AgGaGeSe4 (I-4), +1.2% uniaxial strain along [100]; evGW0@r²SCAN; calculated smallest direct gap 2.427 eV; vs experiment: unstrained Ag0.5Ga0.5Ge0.5Se2 (alloy, I-42d): band gap = 1.86 eV
TiTa4Mo (C2/m), -1.5% [100] uniaxial strain; DFT (PBEsol); volume 17 Å³/atom
Mn2CoZn (P4mm), P = 2.5 GPa; LAK; density of states within about 0.2 eV of the Fermi level 0.674 states/eV per atom; mean Fermi velocity 2.904 10⁵ m/s; spin polarisation near the Fermi level -50.19 %; largest spin moment on one atom 3.865 μB
Au2CrO2 (P-3m1), (0001) plane strained biaxially by -1%; DFT (r2SCAN); spin polarisation near the Fermi level 86.11 %; largest spin moment on one atom 2.392 μB; energy relative to the unstrained cell 2.539 meV/atom; mean in-plane stress, positive in tension -3.152 GPa